{"formula": "TaNbP2", "sg": "Imm2", "case": "+3% (001) biaxial strain, out-of-plane dimension fixed", "xc": "DFT (PBEsol)", "remark": "without LO-TO splitting", "highest Γ-point phonon frequency [cm^-1]": 377}
{"formula": "SiSn", "sg": "P63mc", "xc": "rev-vdW-DF2", "remark": "without LO-TO splitting", "highest Γ-point phonon frequency [cm^-1]": 335}
{"formula": "Al2PSb", "sg": "P3m1", "case": "uniaxial strain ε = -1.5% along [11-20]", "xc": "DFT-LDA", "remark": "without LO-TO splitting", "highest Γ-point phonon frequency [cm^-1]": 419}
{"formula": "BaHfN2", "sg": "R3m", "case": "-1.2% biaxial strain in the (0001) plane", "xc": "DFT (PBEsol)", "remark": "without LO-TO splitting", "highest Γ-point phonon frequency [cm^-1]": 790}
{"formula": "In2PAs", "sg": "P3m1", "xc": "r2SCAN meta-GGA", "remark": "without LO-TO splitting", "highest Γ-point phonon frequency [cm^-1]": 328}
{"formula": "ZrSiO4", "sg": "Cmmm", "case": "lattice fixed to that of GeSiO4", "xc": "DFT (PBE)", "remark": "without LO-TO splitting", "highest Γ-point phonon frequency [cm^-1]": 1039, "experimental value": "unstrained ZrSiO4 (zircon, tetragonal, I41/amd): highest zone-centre phonon 1008 cm⁻¹ (Raman spectroscopy)"}
{"formula": "HfSSe", "sg": "C2/m", "case": "at 1.5 gigapascals", "xc": "rev-vdW-DF2", "remark": "without LO-TO splitting", "highest Γ-point phonon frequency [cm^-1]": 309}
{"formula": "YScN2", "sg": "P4/mmm", "case": "uniaxial strain ε = +2% along [110]", "xc": "r2SCAN meta-GGA", "remark": "without LO-TO splitting", "highest Γ-point phonon frequency [cm^-1]": 538}
{"formula": "Ba2LaNbO6", "sg": "Fm-3m", "xc": "DFT (PBE)", "remark": "without LO-TO splitting", "highest Γ-point phonon frequency [cm^-1]": 773}
{"formula": "HfZr2NbSi4", "sg": "Pmmm", "xc": "PET-OMAD-S (machine-learned potential)", "remark": "without LO-TO splitting", "highest Γ-point phonon frequency [cm^-1]": 356}
{"formula": "K2TaBiO6", "sg": "Fm-3m", "xc": "PBE+U", "remark": "without LO-TO splitting", "highest Γ-point phonon frequency [cm^-1]": 767}
{"formula": "rock-salt LiH", "case": "sheared by +1.8% between the [110] and [001] axes", "xc": "DFT (PBEsol)", "remark": "without LO-TO splitting", "highest Γ-point phonon frequency [cm^-1]": 630, "experimental value": "unstrained LiH (Fm-3m): highest zone-centre phonon 590.4 cm⁻¹ (zone-centre TO phonon)"}
{"formula": "Nb2O5", "sg": "C2/m", "xc": "SevenNet-l3i5 (machine-learned potential)", "remark": "without LO-TO splitting", "highest Γ-point phonon frequency [cm^-1]": 927, "experimental value": "Nb2O5 (H, P2/m): highest zone-centre phonon 995 cm⁻¹ (298 K)"}
{"formula": "CaF2-type CoSi2", "case": "at 3 gigapascals", "xc": "DFT (PBEsol)", "remark": "without LO-TO splitting", "highest Γ-point phonon frequency [cm^-1]": 354}
{"formula": "In2GaAs3", "sg": "I-4m2", "case": "(001) plane strained biaxially by -1.6%", "xc": "DFT (PBE)", "remark": "without LO-TO splitting", "highest Γ-point phonon frequency [cm^-1]": 242}
{"formula": "MoS2", "case": "sheet, uniaxial strain εyy = +0.8%, y in-plane and ⊥ shortest lattice vector", "xc": "PET-OMAD-S (machine-learned potential)", "remark": "without LO-TO splitting", "highest Γ-point phonon frequency [cm^-1]": 461}